DFT results

Crystal; Space group; Case; lab value; Functional; Remark; Result
ordered Zr0.5Ti0.5O2; #119; -; Zr0.5Ti0.5O2 (alloy, Pbcn): band gap = 3.65 eV (diffuse reflectance at room temperature); HSE03; -; calculated band gap 3.5 eV
rocksalt CdS; -; -; CdS (F-43m): volume = 24.81 Å³/atom (diffraction); DFT (r2SCAN); -; volume per atom 20 Å3/atom
epsilon-ZrH2; #139; -; -; PET-OMat-S (machine-learned potential); -; "C44 22.85 GPa; VRH Poisson's ratio 0.414; polycrystalline longitudinal elastic wave velocity vl 5.382 km/s; polycrystalline transverse sound velocity 2.059 km/s; Debye temperature from elastic wave velocities 332.5 K"
TaW2Mo3N6; #156; +1.5% biaxial strain parallel to (11-20); -; DFT (PBEsol); -; strain perpendicular to the (11-20) plane -2.046 %
ScInSiGeO7; #1; +2.4% biaxial strain parallel to (001), zero out-of-plane strain; -; DFT (PBE); -; CBM effective mass 0.43 m0
hcp Ni; #194; -2.4% biaxial strain parallel to (11-20); -; PW91; -; lowest zone-center optical phonon frequency (negative if imaginary) 134.7 cm-1
TaPtS4; #10; pressure: 2 GPa; -; PBE+D3(BJ); -; electronic density of states near the Fermi level (within about 0.2 eV) 0.569 states/eV per atom
ordered Mg0.5Zn0.5O; #15; -; -; MACE-MPA-0 (machine-learned potential); -; volume per atom 10 Å3/atom
Sc3AlN4; P4/mmm; -2.4% uniaxial strain along [110]; -; PET-OMAD-S+D3(BJ) (machine-learned potential); -; "strain energy 8.373 meV atom⁻¹; uniaxial stress σ (positive in tension) -11.39 GPa"
LiBS2; #160; -; -; DFT (PBEsol); -; lowest zone-center optical phonon frequency (negative if imaginary) 128.0 cm-1
CSi7; #156; pressure: 3 GPa; -; GFN1-xTB (tight binding); -; volume per atom 19 Å3/atom
Hf4Co7Ge6; #229; +1.2% biaxial strain parallel to (110); -; DFT (PBEsol); doubtful: the average over energy may be far from the value at the Fermi level itself, and can even change the other way; electronic density of states near the Fermi level (within about 0.4 eV) 0.463 states/eV per atom
CaTaO3; #221; -; -; LAK; -; calculated band gap 0.0 eV
ordered HfSn0.5Ge0.5O4; #12; -; -; HSE06@PBE; -; calculated band gap 3.2 eV
BiCoS3; #99; +2% uniaxial strain parallel to [001]; -; DFT (PBEsol); doubtful; c-axis lattice parameter 5.996 Å
SnPbSTe; #160; -; -; DFT (PBEsol); -; "density 6.434 g/cm³; nearest-neighbor distance averaged over all atoms 2.782 Å; a 5.192 Å; c-axis lattice parameter 16.11 Å; average of the 4 shortest interatomic distances from the Sn site 2.891 Å"
ordered ZrS0.5SeTe0.5; -; nanosheet; -; optB86b-vdW; doubtful; electronic density of states near the Fermi level (within about 0.2 eV) 0.101 states/eV per atom
ScInO3; #161; +1% biaxial strain parallel to (10-10), zero out-of-plane strain; -; MACE-MPA-0 (machine-learned potential); -; "strain energy 2.750 meV atom⁻¹; direction-averaged in-plane stress σip (positive for tension) 3.414 GPa"
TaMoSe4; #187; +3% biaxial strain parallel to (0001); -; PBE+D3(BJ); -; "electronic density of states near the Fermi level (within about 0.2 eV) 0.430 states/eV per atom; strain energy 22.33 meV atom⁻¹; direction-averaged in-plane stress σip (positive for tension) 5.738 GPa"
AgGa3; P63/mmc; -; -; SevenNet-0 (machine-learned potential); -; volume per atom 19 Å3/atom
ordered Ga1.5Al0.5NP; #8; [010]–[100] shear strain: +2.25%; -; DFT (LDA); -; calculated band gap 0.0 eV
VMoN2; P3m1; -; -; DFT (PBEsol); -; volume per atom 9 Å3/atom
ordered Mg0.5Hg0.5Se; #160; +2% biaxial strain parallel to (10-10); -; DFT (LDA); -; "strain energy 4.355 meV atom⁻¹; direction-averaged in-plane stress σip (positive for tension) 1.324 GPa"
CSi3; P-4m2; -; -; rSCAN; -; electronic density of states near the Fermi level (within about 0.2 eV) 0.098 states/eV per atom
W3Nb; #10; -; -; DFT (PBEsol); -; volume per atom 16 Å3/atom
VCl3; -; sheet, +4.5% biaxial strain in its plane; -; DFT (PBE); -; "electronic density of states near the Fermi level (within about 0.2 eV) 0.910 states/eV per atom; spin polarisation near the Fermi level 100 %; maximum atom-resolved spin moment 1.728 μ_B"
ordered W0.5Mo0.5Se1.5Te0.5; #156; +1% biaxial strain parallel to (0001); -; DFT (PBE); doubtful: the gap is so narrow that the bands may be crossed or inverted; calculated band gap 0.1 eV
Cs2HgCl4; #4; +0.8% biaxial strain parallel to (010); -; PBEsol+D3(BJ); doubtful: it relaxed to a cell whose proportions differ from the given one's by over 8%; calculated band gap 2.8 eV
Gd2Au2GaBi; #187; -; -; DFT (PBEsol); -; heat of formation -0.7 eV atom⁻¹
Pt3TeSe5; P3m1; -; -; PBE+D3(BJ); -; volume per atom 20 Å3/atom
ordered Ta0.4Nb0.6N; #187; +1.2% biaxial strain parallel to (0001); -; SevenNet-l3i5 (machine-learned potential); -; volume per atom 11 Å3/atom
ZnSiN2; #160; +2.4% biaxial strain parallel to (0001); -; DFT (PBEsol); -; lowest zone-center optical phonon frequency (negative if imaginary) 166.0 cm-1